DFT results

* cubic gallium antimonide: PBEsol on HSE06 bands + SOC μ_n (directional avg., T = 300 K) 35000 cm² V⁻¹ s⁻¹, average electron mobility μ_e parallel to the strain plane at 300 K 35000 cm² V⁻¹ s⁻¹, electron mobility perpendicular to the strained plane at 300 K 35000 cm² V⁻¹ s⁻¹, hole mobility μ_h at 300 K (averaged over directions) 927.2 cm² V⁻¹ s⁻¹, average hole mobility in the strained plane at 300 K 927.2 cm² V⁻¹ s⁻¹, μ_h (300 K, perpendicular to the strained plane) 927.2 cm² V⁻¹ s⁻¹ [lab value: electron mobility 5000 cm²/(V s) (295 K), hole mobility 880 cm²/(V s) (zincblende, 1e+17 carriers per cm³, 300 K, approximate, doping about 1e17 cm-3)]
* wurtzite silicon carbide, -0.8% biaxial strain in the (11-20) plane: PBEsol on HSE06 bands + SOC μ_n (directional avg., T = 300 K) 1583 cm² V⁻¹ s⁻¹, average electron mobility μ_e parallel to the strain plane at 300 K 1707 cm² V⁻¹ s⁻¹, electron mobility perpendicular to the strained plane at 300 K 1334 cm² V⁻¹ s⁻¹, hole mobility μ_h at 300 K (averaged over directions) 232.2 cm² V⁻¹ s⁻¹, average hole mobility in the strained plane at 300 K 282.7 cm² V⁻¹ s⁻¹, μ_h (300 K, perpendicular to the strained plane) 131.1 cm² V⁻¹ s⁻¹ [lab value: unstrained SiC (4H, P63mc): electron mobility 1000 cm²/(V s), hole mobility 115 cm²/(V s)]
* wurtzite boron nitride: PBEsol on HSE06 bands + SOC μ_n (directional avg., T = 300 K) 2502 cm² V⁻¹ s⁻¹, ab-plane electron mobility μ_e at T = 300 K 2288 cm² V⁻¹ s⁻¹, mobility of electrons parallel to the c axis at T = 300 K 2929 cm² V⁻¹ s⁻¹, hole mobility μ_h at 300 K (averaged over directions) 490.0 cm² V⁻¹ s⁻¹, hole drift mobility μ_p (⊥ c, T = 300 K) 552.7 cm² V⁻¹ s⁻¹, c-axis hole mobility at 300 K 364.6 cm² V⁻¹ s⁻¹ [lab value: BN (cubic, F-43m): electron mobility 200 cm²/(V s) (300 K), hole mobility 500 cm²/(V s) (300 K, p-type, acceptor concentration 5e18 cm-3), hole mobility 500 cm²/(V s) (5e+18 carriers per cm³, Hall mobility, p-type); BN (zincblende, F-43m): electron mobility 200 cm²/(V s) (n-type, highest achieved, donor density 6e16 cm-3)]
* GaAlN2 in P3m1, +2.4% biaxial strain in the (0001) plane: PBEsol on HSE06 bands + SOC μ_n (directional avg., T = 300 K) 1055 cm² V⁻¹ s⁻¹, average electron mobility μ_e parallel to the strain plane at 300 K 1195 cm² V⁻¹ s⁻¹, electron mobility perpendicular to the strained plane at 300 K 773.2 cm² V⁻¹ s⁻¹, hole mobility μ_h at 300 K (averaged over directions) 81.98 cm² V⁻¹ s⁻¹, average hole mobility in the strained plane at 300 K 39.83 cm² V⁻¹ s⁻¹, μ_h (300 K, perpendicular to the strained plane) 166.3 cm² V⁻¹ s⁻¹ [lab value: Al0.5Ga0.5N (alloy, P63mc): electron mobility 74 cm²/(V s) (film, 4.4e+18 carriers per cm³, n-type, Si-In co-doped); Al0.5Ga0.5N (alloy, wurtzite, P63mc): hole mobility 2.7 cm²/(V s) (film, 2.2e+17 carriers per cm³, p-type, Mg-doped, on AlN/sapphire template)]
* zincblende zinc selenide in F-43m, +3% biaxial strain in the (110) plane: PBEsol on HSE06 bands + SOC μ_n (directional avg., T = 300 K) 716.5 cm² V⁻¹ s⁻¹, average electron mobility μ_e parallel to the strain plane at 300 K 726.8 cm² V⁻¹ s⁻¹, electron mobility perpendicular to the strained plane at 300 K 695.7 cm² V⁻¹ s⁻¹, hole mobility μ_h at 300 K (averaged over directions) 97.87 cm² V⁻¹ s⁻¹, average hole mobility in the strained plane at 300 K 50.83 cm² V⁻¹ s⁻¹, μ_h (300 K, perpendicular to the strained plane) 192.0 cm² V⁻¹ s⁻¹ [lab value: unstrained ZnSe (F-43m): electron mobility 600 cm²/(V s) (295 K), hole mobility 28 cm²/(V s) (298 K)]
* c-boron arsenide, -2.4% biaxial strain in the (001) plane: PBEsol on HSE06 bands + SOC μ_n (directional avg., T = 300 K) 1653 cm² V⁻¹ s⁻¹, average electron mobility μ_e parallel to the strain plane at 300 K 1330 cm² V⁻¹ s⁻¹, electron mobility perpendicular to the strained plane at 300 K 2300 cm² V⁻¹ s⁻¹, hole mobility μ_h at 300 K (averaged over directions) 5291 cm² V⁻¹ s⁻¹, average hole mobility in the strained plane at 300 K 4994 cm² V⁻¹ s⁻¹, μ_h (300 K, perpendicular to the strained plane) 5884 cm² V⁻¹ s⁻¹
* zincblende gallium phosphide in F-43m: PBEsol on HSE06 bands + SOC μ_n (directional avg., T = 300 K) 278.5 cm² V⁻¹ s⁻¹, average electron mobility μ_e parallel to the strain plane at 300 K 278.5 cm² V⁻¹ s⁻¹, electron mobility perpendicular to the strained plane at 300 K 278.5 cm² V⁻¹ s⁻¹, hole mobility μ_h at 300 K (averaged over directions) 235.4 cm² V⁻¹ s⁻¹, average hole mobility in the strained plane at 300 K 235.4 cm² V⁻¹ s⁻¹, μ_h (300 K, perpendicular to the strained plane) 235.4 cm² V⁻¹ s⁻¹ [lab value: electron mobility 0.019 m²/(V s) (293 K), hole mobility 135 cm²/(V s) (295 K, Hall mobility)]
* zincblende tin carbide in F-43m: PBEsol on HSE06 bands + SOC μ_n (directional avg., T = 300 K) 7379 cm² V⁻¹ s⁻¹, hole mobility μ_h at 300 K (averaged over directions) 280.2 cm² V⁻¹ s⁻¹
* zincblende zinc oxide: PBEsol on HSE06 bands + SOC μ_n (directional avg., T = 300 K) 310.6 cm² V⁻¹ s⁻¹, electron mobility μ_e in the loading direction at T = 300 K 310.6 cm² V⁻¹ s⁻¹, μ_n (⊥ stress, avg., 300 K) 310.6 cm² V⁻¹ s⁻¹ [lab value: ZnO (wurtzite, P63mc): electron mobility 200 cm²/(V s) (bulk)]
* GaBP2 in P-4m2, -0.5% biaxial strain in the (001) plane: PBEsol on HSE06 bands + SOC μ_n (directional avg., T = 300 K) 1216 cm² V⁻¹ s⁻¹, electron mobility perpendicular to the strained plane at 300 K 1834 cm² V⁻¹ s⁻¹, hole mobility μ_h at 300 K (averaged over directions) 644.0 cm² V⁻¹ s⁻¹, average hole mobility in the strained plane at 300 K 596.3 cm² V⁻¹ s⁻¹
* ordered In0.5Ga0.5N in P3m1: PBEsol on HSE06 bands + SOC μ_n (directional avg., T = 300 K) 1699 cm² V⁻¹ s⁻¹, ab-plane electron mobility μ_e at T = 300 K 1606 cm² V⁻¹ s⁻¹, mobility of electrons parallel to the c axis at T = 300 K 1884 cm² V⁻¹ s⁻¹, average electron mobility μ_e parallel to the strain plane at 300 K 1606 cm² V⁻¹ s⁻¹, electron mobility perpendicular to the strained plane at 300 K 1884 cm² V⁻¹ s⁻¹, hole mobility μ_h at 300 K (averaged over directions) 48.26 cm² V⁻¹ s⁻¹
* rocksalt calcium telluride in Fm-3m, -1% biaxial strain in the (111) plane: PBEsol on HSE06 bands + SOC μ_n (directional avg., T = 300 K) 99.97 cm² V⁻¹ s⁻¹, average electron mobility μ_e parallel to the strain plane at 300 K 100.2 cm² V⁻¹ s⁻¹, electron mobility perpendicular to the strained plane at 300 K 99.60 cm² V⁻¹ s⁻¹, hole mobility μ_h at 300 K (averaged over directions) 95.84 cm² V⁻¹ s⁻¹, average hole mobility in the strained plane at 300 K 108.4 cm² V⁻¹ s⁻¹, μ_h (300 K, perpendicular to the strained plane) 70.66 cm² V⁻¹ s⁻¹
* cesium auride (CsAu) in Pm-3m: PBEsol on HSE06 bands + SOC μ_n (directional avg., T = 300 K) 163.0 cm² V⁻¹ s⁻¹, average electron mobility μ_e parallel to the strain plane at 300 K 163.0 cm² V⁻¹ s⁻¹, electron mobility perpendicular to the strained plane at 300 K 163.0 cm² V⁻¹ s⁻¹, hole mobility μ_h at 300 K (averaged over directions) 377.6 cm² V⁻¹ s⁻¹, average hole mobility in the strained plane at 300 K 377.6 cm² V⁻¹ s⁻¹, μ_h (300 K, perpendicular to the strained plane) 377.6 cm² V⁻¹ s⁻¹
* cubic aluminum antimonide: PBEsol on HSE06 bands + SOC μ_n (directional avg., T = 300 K) 344.1 cm² V⁻¹ s⁻¹, hole mobility μ_h at 300 K (averaged over directions) 462.6 cm² V⁻¹ s⁻¹ [lab value: electron mobility 200 cm²/(V s) (295 K, Hall mobility), hole mobility 420 cm²/(V s) (cubic, 300 K)]
* rocksalt strontium selenide, at 8 GPa: PBEsol on HSE06 bands + SOC μ_n (directional avg., T = 300 K) 91.07 cm² V⁻¹ s⁻¹, hole mobility μ_h at 300 K (averaged over directions) 53.52 cm² V⁻¹ s⁻¹
* ordered ZnS0.5Te0.5 in P-4m2, +2.4% biaxial strain in the (001) plane: PBEsol on HSE06 bands + SOC μ_n (directional avg., T = 300 K) 510.5 cm² V⁻¹ s⁻¹, average electron mobility μ_e parallel to the strain plane at 300 K 488.6 cm² V⁻¹ s⁻¹, electron mobility perpendicular to the strained plane at 300 K 554.2 cm² V⁻¹ s⁻¹, hole mobility μ_h at 300 K (averaged over directions) 136.3 cm² V⁻¹ s⁻¹, average hole mobility in the strained plane at 300 K 164.8 cm² V⁻¹ s⁻¹, μ_h (300 K, perpendicular to the strained plane) 79.43 cm² V⁻¹ s⁻¹